LaNiSn (Pnma): theory against experiment

Band gap: lab: 0 eV (a metal, no gap) | calculated: PBEsol 0.00 eV; r2SCAN 0.00 eV; r²SCAN+rVV10 0.00 eV